First-principles data

Formula	Symmetry	System	Functional	Remark	Result	experiment
(1 1 0)-oriented cubic MnCu₂Ga surface	Fm3̄m, No. 225	film 8.3 angstroms in thickness	DFT-PBEsol	doubtful	spin polarisation of the electronic states near the Fermi level -20.67 %	-
YZnGa3	I4mm	(100) surface, 6.2 Å film	DFT-HSE06	-	work function φ 4.28 eV	-
MgHgCu8P4	C2/m	-	DFT-r2SCAN	doubtful: it includes the strain energy of another functional's geometry	enthalpy of formation -0.05 eV atom⁻¹	-
orthorhombic ScZrCu₁₀	Pmmm, No. 47	neutral vacancy on the copper sublattice (site 4 of 5), 24-atom supercell, referenced to the pure elements	DFT-HSE06	doubtful: it includes the strain energy of another functional's geometry	E_form 1.08 eV	-
PrCoGe	P4/nmm	-	DFT-PBEsol	-	average volume per atom 18.3 Å^3/atom	volume = 19.67 Å³/atom (diffraction)
hexagonal Sc₃Rh₂PdGa₃	P6̄2m, No. 189	-	DFT-HSE06	doubtful: it includes the strain energy of another functional's geometry	enthalpy of formation -1.01 eV atom⁻¹	-
MgCu2-type TbAl₂	-	yttrium substituting for terbium, 1 of 8 replaced	DFT-r2SCAN	-	density of states within about 0.4 eV of the Fermi energy 1.474 states/eV per atom; spin polarisation of the electronic states near the Fermi level -72.02 %; total spin magnetic moment of the cell 45.01 μ_B; largest on-site spin moment 6.247 μ_B	-
HfPdCuIn	F-43m	Au substituting for Pd, 1 in 8	DFT-r2SCAN	-	unit-cell parameter a 6.471 Å; mean dopant-site bond length (CN = 8) 2.832 Å; ΔV_atom/V_atom 0.622 %	-
A15 Nb₃In	-	sodium substituting for indium, 1 of 8 replaced	DFT-PBEsol	-	substitution energy E_sub 3.61 eV	-
rhombohedral Al₂B₅N₇	R3m, No. 160	-	r²SCAN+D4	-	enthalpy of formation -1.13 eV atom⁻¹	-
tetragonal Ba₄Mg₃Zn	P4/mmm, No. 123	indium substituting for zinc, 1 of 4 replaced	DFT-r2SCAN	doubtful	substitution energy E_sub -0.80 eV	-
monoclinic Ti₂CoIn	C2/m, No. 12	-	DFT-HSE06	doubtful: it includes the strain energy of another functional's geometry	enthalpy of formation -0.15 eV atom⁻¹	-